DFT results

## rutile SnO2 (space group P42/mnm), (110) surface, 13.5 Å film
DFT (LDA) results
ionization energy: 7.77 eV
observed: SnO2 (rutile, P42/mnm): ionisation energy 8.5 eV

## Cd4S3Se (space group Cm), (010) surface, 6.4 Å film
PBE0@PBE results
ionization energy: 7.03 eV

## Al2GaB3N3P3 (10-10) (space group P31m, #157), 9.6 Å film
DFT-PBE results
ionization energy: 5.09 eV

## ordered In0.5Ga0.5As (010) (space group Cm, #8), 6.2 Å film
DFT-PBEsol results
ionization energy: 4.97 eV

## ordered Sn0.5Ge0.5O2 (010) (space group Cmmm, #65), 6.6 Å film
BLYP results
ionization energy: 7.40 eV

## MoSTe (space group P-3m1, #164), 2D form, 3 layers
DFT-HSE06 results
remark: doubtful
ionization energy: 3.95 eV

## alpha-MoO3 (space group Pnma, #62), 2D form, 2 layers
optB88-vdW results
ionization energy: 8.75 eV
observed: MoO3 (Pnma): ionisation energy 9.5 eV

## GaP (110), 15.4 Å film
rSCAN results
ionization energy: 5.64 eV
observed: ionisation energy 6.01 eV ((110) face)

## thortveitite (Sc2Si2O7) (space group C2/m, #12), (110) face, 15.4 Å film
DFT-PBE results
ionization energy: 7.15 eV

## BaS2 (010) (space group C2/c, #15), 7.2 Å film
HSE06@PBE results
ionization energy: 4.23 eV

## ordered ZnS0.25Se0.5Te0.25 (11-20) (space group P3m1, #156), 6.0 Å film
HSE06@PBE results
ionization energy: 6.24 eV

## CdZn2SSe2 (010) (space group Cm, #8), 6.1 Å film
HSE06+D3(BJ) results
ionization energy: 6.39 eV

## Mg2CdO3 (010) (space group Immm, #71), 8.9 Å film
DFT-PBEsol results
ionization energy: 5.02 eV

## ordered InTe0.5Se0.5 (space group R3m, #160), 2D form, 3 layers
revPBE+D3 results
remark: doubtful
ionization energy: 4.54 eV

## AlSb (110), 13.1 Å film
DFT (LDA) results
ionization energy: 5.04 eV
observed: ionisation energy 5.22 eV ((110) face)

## Cd2HgSTe2 (010) (space group Imm2, #44), 4.5 Å film
DFT (LDA) results
ionization energy: 5.32 eV